| Crystal | Space group | System | Theory | Calculated energy band gap [eV] | observed |
|---|---|---|---|---|---|
| chalcopyrite silver gallium disulfide | - | - | DFT-PBEsol | 0.95 | band gap = 2.6 eV (chalcopyrite, direct, approximate) |
| orthorhombic Hf₂Ti₂CN | Cmmm | (010) facet, 3.8 Å thick layer | rev-vdW-DF2 | 0.00 | - |
| tetragonal Al₃PAs₂ | I-4m2 | (100) facet, 9.9 Å thick layer | DFT-r2SCAN | 1.09 | - |
| B1 magnesium selenide | - | (001) facet, 16.3 Å thick layer | HSE06@PBE | 2.78 | bulk MgSe (zinc blende, F-43m): band gap = 4.05 eV (300 K) |
| monoclinic NbWSe₄ | Cm | nanosheet, 2-layer-thick film | DFT-r2SCAN | 0.00 | - |
| hexagonal GaTe | P63/mmc | - | r²SCAN+D3(BJ) | 0.52 | GaTe (P63/mmc): smallest direct gap = 1.45 eV (film, optical transmission) |
| monoclinic HfTaSe₄ | P2/m | nanosheet, 3-layer-thick film | r²SCAN+rVV10 | 0.00 | - |
| orthorhombic ordered Ga₀.₂Al₀.₈Sb | Imm2 | (100) facet, 8.7 Å thick layer | DFT-PBEsol | 0.62 | Ga0.2Al0.8Sb (alloy, F-43m): band gap = 1.49 eV (300 K, cast ingot, p-type 8.6e17 to 2.8e18 cm-3, optical) |
| InAl3N4 | P3m1 | (11-20) surface, 8.0 Å film | HSE06@PBE | 2.52 | - |
| orthorhombic indium monoiodide | Cmcm | - | DFT-HSE06 | 1.23 | - |
| Ga6Te2Se3S | - | sheet | DFT-PBE | 1.63 | - |
| monoclinic In₃Al₂GaN₆ | Cm | (010) facet, 10.0 Å thick layer | DFT-r2SCAN | 1.08 | - |
| ZnAl2O4 spinel | Fd-3m | - | DFT-PBEsol | 3.98 | - |
| cubic indium metal | Fm-3m | (001) facet, 21.6 Å thick layer | DFT-PBE | 0.00 | bulk In (I4/mmm): band gap = 0 eV (a metal, no gap) |
| MgCdZn2S4 | P3m1 | (11-20) surface, 5.9 Å film | revPBE | 2.69 | - |
| tetragonal In₂GaNSb₂ | I-4m2 | (100) facet, 8.2 Å thick layer | DFT-PBEsol | 0.00 | - |
| monoclinic ordered Sn₀.₂Ge₀.₈Te | Cm | (010) facet, 8.4 Å thick layer | DFT-PBE | 0.50 | - |
| AlGa3N4 | P-43m | - | GW (G0W0@PBE) | 3.66 | AlGa3N4 (alloy, P63mc): band gap = 3.95 eV (film, 106 nm, 300 K, spectroscopic ellipsometry) |
| 3C-SiC | F-43m | - | B3PW91 | 2.79 | band gap = 2.2 eV (β (cubic, diamond-type)) |
| cubic perovskite CsCdBr3 | Pm-3m | - | DFT-HSE06 | 1.96 | CsCdBr3 (P63/mmc): optical gap = 4.1 eV (experimental value quoted from earlier work) |
| PbFCl-type SrFBr | - | (100) facet, 8.4 Å thick layer | HSE06@PBE | 5.45 | - |
| trigonal Si₃Ge₂Sn | P3m1 | (11-20) facet, 4.0 Å layer with hydrogen surface passivation | DFT (LDA) | 1.99 | - |
| monoclinic Sc₂In₃AlN₆ | C2/m | - | DFT-HSE06 | 2.68 | - |
| half-Heusler YAuSn | F-43m | (110) facet, 11.7 Å thick layer | LDA (VWN) | 0.00 | - |